Calculated properties

Mn3Co3Si2 (R-3m)
functional: SevenNet-0 (machine-learned potential)
K<sub>0</sub>: 148 GPa

trigonal ordered W<sub>0.5</sub>Mo<sub>0.5</sub>Al<sub>5</sub> (P312, trigonal), neutral vacancy on the Al sublattice (site 4 of 5), 36 atoms/cell
functional: r²SCAN
remark: doubtful: the average over energy may be far from the value at the Fermi level itself, and can even change the other way
near-Fermi-level density of states (DOS, window half-width ≈ 0.4 eV): 0.259 states/eV per atom

PdNiAu2 (P4/mmm)
functional: EAM (force field)
elastic tensor component C<sub>44</sub>: 62.46 GPa
ν<sub>H</sub>: 0.388

trigonal ordered CdSe<sub>0.5</sub>Te<sub>0.5</sub> (11-20) surface (P3m1, trigonal), thickness t = 4.5 Å
functional: PBE
E<sub>vac</sub> − E<sub>CBM</sub>: 3.56 eV

orthorhombic ordered Hf<sub>0.5</sub>Zr<sub>0.5</sub>MoSi (Pmc2<sub>1</sub>, orthorhombic), neutral vacancy on the Hf sublattice, 24 atoms/cell
functional: vdW-DF-cx
near-Fermi-level density of states (DOS, window half-width ≈ 0.4 eV): 0.421 states/eV per atom

hexagonal Ta<sub>9</sub>FeCoS<sub>6</sub> (P-6, hexagonal)
functional: SevenNet-l3i5 (machine-learned potential)
Debye characteristic temperature from elastic data: 205.9 K

rhombohedral ordered Hg<sub>0.5</sub>Zn<sub>0.5</sub>Se<sub>0.5</sub>Te<sub>0.5</sub> (11-20) surface (R3m, rhombohedral), thickness t = 8.8 Å
functional: HSE06
computed electronic band gap: 1.76 eV

TiW2 (Fmmm), (100) surface, 6.3 Å film
functional: PBE
work function φ: 3.88 eV

monoclinic NiZnS<sub>4</sub> (P2<sub>1</sub>/c, monoclinic)
functional: revTPSS
near-Fermi-level density of states (DOS, window half-width ≈ 0.4 eV): 0.483 states/eV per atom

rhombohedral ordered Sn<sub>0.5</sub>Si<sub>0.5</sub>C (R3m, rhombohedral)
functional: PBEsol
formation energy: 0.39 eV/atom

Cd4SSeTe2 (R3m), Ga substituting for Cd (next to 3 Se and 1 Te), 1 in 16
functional: PBEsol
remark: doubtful
substitution energy: 0.73 eV

orthorhombic PdNiSi<sub>2</sub> (010) surface (Pmc2<sub>1</sub>, orthorhombic), thickness t = 5.8 Å
functional: r²SCAN
near-Fermi-level density of states (DOS, window half-width ≈ 0.2 eV): 0.519 states/eV per atom

rhombohedral Si<sub>3</sub>C (11-20) surface (R3m, rhombohedral), thickness t = 16.5 Å
functional: PBEsol
work function φ: 4.74 eV

trigonal ordered In<sub>0.5</sub>Al<sub>0.5</sub>As (P-3m1, trigonal), Sn replacing As, with 25% tin
functional: vdW-DF-C09
near-Fermi-level density of states (DOS, window half-width ≈ 0.4 eV): 0.335 states/eV per atom

hexagonal InAlS<sub>3</sub> (P6<sub>3</sub>/mmc, hexagonal), neutral Li in an interstitial position, 30-atom supercell, referenced to the pure elements
functional: r²SCAN
remark: doubtful: it includes the strain energy of another functional's geometry
formation energy: -0.08 eV

rhombohedral ferric oxide (0001) surface (R-3c, rhombohedral), thickness t = 6.6 Å
functional: PBE
near-Fermi-level density of states (DOS, window half-width ≈ 0.2 eV): 0.786 states/eV per atom
spin polarization ratio near the Fermi energy: -96.44 %
largest local magnetic moment (spin contribution): 3.492 Bohr magnetons

zinc-blende cadmium selenide (110) surface (F-43m, cubic), thickness t = 8.6 Å
functional: PBEsol+D3(BJ)
E<sub>vac</sub> − E<sub>CBM</sub>: 4.35 eV
lab value: CdSe (P63mc): electron affinity = 4.87 eV (photoemission ionisation energy minus band gap)

LiOH, neutral H vacancy in a sheet, 24-atom cell, from the pure elements
functional: MACE-MPA-0 (machine-learned potential)
formation energy: 3.25 eV

rhombohedral ordered Ge<sub>0.375</sub>Si<sub>0.625</sub> (R3m, rhombohedral), Sb replacing Ge (site 3 of 3), on 1 of 12 sublattice sites
functional: r²SCAN
remark: doubtful: it includes the strain energy of another functional's geometry
substitution energy: 1.11 eV

monoclinic ordered SnS<sub>1.5</sub>Se<sub>0.5</sub> (Cm, monoclinic), 2D slab, 1 layer thick
functional: r²SCAN+D3(BJ)
remark: doubtful
IP: 6.74 eV

trigonal platinum disulfide (P-3m1, trigonal), 2D slab, number of layers: 2
functional: PBE+D3(BJ)
average nearest-neighbor distance ⟨d<sub>NN</sub>⟩: 2.392 Å
vertical distance between the top and bottom atoms: 7.256 Å
average layer-to-layer distance: 4.786 Å

MgS, (001) film, about 10 Å thick, with Sr for the outermost Mg
functional: PBEsol
remark: doubtful
IP: 4.55 eV

trigonal SnSi<sub>2</sub>Ge<sub>3</sub> (P3m1, trigonal), neutral vacancy on the Sn sublattice, 24-atom supercell, referenced to the pure elements
functional: r²SCAN
formation energy: 2.23 eV

monoclinic SnSSe (P2/m, monoclinic)
functional: r²SCAN+D3(BJ)
computed direct band gap: 1.220 eV